Calculated properties

formula; symmetry; system; method; remark; highest optical phonon frequency at Γ [1/cm]; experiment
chalcopyrite MgGeAs₂; -; at 1.5 GPa; LDA+SOC; without LO-TO splitting; 305; -
RuRhP; F4̄3m, No. 216; -; DFT (PBEsol); without LO-TO splitting; 351; -
KCuO; I4/mmm, No. 139; +1.5% equibiaxial strain in (001); HSE06 hybrid DFT; without LO-TO splitting; 587; -
AsSeCl; C2/m; at 1 GPa; HSE06+D3(BJ); without LO-TO splitting; 294; -
GaAl5P6; Pmm2; -; PET-OMAD-S (machine-learned potential); without LO-TO splitting; 449; -
Y2Ni2Ga; Immm; -; r2SCAN meta-GGA; without LO-TO splitting; 205; -
SrLaBiS; R3m; -; DFT (PBEsol); without LO-TO splitting; 179; -
Cd₂Zn₂Se₃Te; Cm, No. 8; -; Stillinger-Weber (force field); without LO-TO splitting; 307; -
Ti₂Rh; I4/mmm, No. 139; uniaxial [001] strain of -3%, laterally clamped; r2SCAN meta-GGA; without LO-TO splitting; 367; -
TaIrAu; Imm2; -; r2SCAN meta-GGA; without LO-TO splitting; 174; -
CsAg2TlCl4; P2/m; -; r2SCAN meta-GGA; without LO-TO splitting; 197; -
Mg2SnGeAs4; I-4; -; r2SCAN meta-GGA; without LO-TO splitting; 298; -
B-V₂O₅; -; shear strain of +4.5% between the [001] and [010] directions; DFT (PBEsol); without LO-TO splitting; 951; unstrained V2O5 (layered V2O5 (PDF 41-1426), Pmmn): highest zone-centre phonon 996 cm⁻¹ (powder, operando Raman spectroscopy)
chalcopyrite MgSiAs2; I-42d; -1.5% biaxial strain in the (001) plane; r2SCAN meta-GGA; without LO-TO splitting; 395; -
Ag2O3; Fdd2; -1.5% uniaxial strain along [001]; r2SCAN meta-GGA; without LO-TO splitting; 579; -
ilmenite CdSnO3; R-3; +0.75% uniaxial strain along [11-20]; DFT (PBEsol); without LO-TO splitting; 594; -
Ni₂Ga₂Al; P3̄m1, No. 164; -0.5% equibiaxial strain in (0001); HSE06 hybrid DFT; without LO-TO splitting; 360; -
In₂SbAsS₆; Pmn2₁, No. 31; -; DFT (PBEsol); without LO-TO splitting; 370; -
K₂CdGeSe₄; I4̄2m, No. 121; -; PET-OMat-S (machine-learned potential); without LO-TO splitting; 258; -
Sc3S2; R-3m; -; PET-OMat-S (machine-learned potential); without LO-TO splitting; 326; -
GeS₂; P3₁21, No. 152; -; DFT (PBEsol); without LO-TO splitting; 394; -
Cs₂Cd₂F₄BrCl; I4mm, No. 107; at the lattice parameters of Rb₂Cd₂F₄BrCl; DFT (PBEsol); without LO-TO splitting; 435; -
BiNbO₄; C2/c, No. 15; -1% equibiaxial strain in (001); DFT (PBEsol); without LO-TO splitting; 736; unstrained BiNbO4 (Pnna): highest zone-centre phonon 894 cm⁻¹ (powder, Raman scattering at room temperature)
Ta3In; P4/mmm; +1.2% biaxial strain in the (100) plane; PET-MAD-S 1.6 (machine-learned potential); without LO-TO splitting; 165; -